{"compound": "molysite (FeCl3)", "space_group": "R-3", "system": "+3% uniaxial strain along [11-20]", "method": "rVV10", "remark": "not the ground state", "highest spin magnetic moment among all atomic sites [μB]": 3.807, "strain-induced change in total energy [meV atom⁻¹]": 2.463, "uniaxial stress (tension positive) [GPa]": 1.108, "lab value": "unstrained FeCl3 (R-3): ordered moment = 4.3 μB (for Fe, 4.2 K)"}
{"compound": "NiWO4", "space_group": "P2/c", "system": "+3% uniaxial strain along [100]", "method": "r²SCAN", "remark": "not the ground state", "highest spin magnetic moment among all atomic sites [μB]": 1.653, "strain-induced change in total energy [meV atom⁻¹]": 4.859, "uniaxial stress (tension positive) [GPa]": 4.951, "lab value": "NiWO4 (P2/c): ordered moment = 2.25 μB (for Ni, by neutron diffraction, on a single crystal)"}
{"compound": "MnNiP₂S₆", "space_group": "C2, monoclinic", "method": "HSE03", "highest spin magnetic moment among all atomic sites [μB]": 4.421}
{"compound": "AgCr₅O₈", "space_group": "Pmna, orthorhombic", "method": "PBE+U", "highest spin magnetic moment among all atomic sites [μB]": 3.100}
{"compound": "CaMn₂O₉Ti₂", "space_group": "Pmmn, orthorhombic", "method": "r²SCAN", "highest spin magnetic moment among all atomic sites [μB]": 2.790}
{"compound": "WCrO4", "space_group": "P-421m", "system": "+1.5% biaxial strain in the (110) plane", "method": "GGA-PBEsol", "highest spin magnetic moment among all atomic sites [μB]": 1.457, "strain-induced change in total energy [meV atom⁻¹]": 7.694, "mean biaxial stress (tension positive) [GPa]": 8.496}
{"compound": "CdNiO2", "space_group": "R-3m", "system": "+1.2% biaxial strain in the (0001) plane", "method": "LDA (VWN)+U", "highest spin magnetic moment among all atomic sites [μB]": 1.757}
{"compound": "Al₄O₉V₂", "space_group": "Pbam, orthorhombic", "method": "PBE+U", "highest spin magnetic moment among all atomic sites [μB]": 1.910}
{"compound": "Sc2Fe3In9", "space_group": "Ama2", "method": "GGA-PBE", "highest spin magnetic moment among all atomic sites [μB]": 2.090}
{"compound": "CrN₆NbTi₄", "space_group": "P3̄m1, trigonal", "method": "HSE", "highest spin magnetic moment among all atomic sites [μB]": 2.627}
{"compound": "F₄HgMn", "space_group": "I4/mcm, tetragonal", "method": "r²SCAN", "highest spin magnetic moment among all atomic sites [μB]": 4.640}
{"compound": "iron antimonate", "space_group": "Cmmm, orthorhombic", "system": "+2.4% uniaxial strain along [010]", "method": "rSCAN", "highest spin magnetic moment among all atomic sites [μB]": 4.137}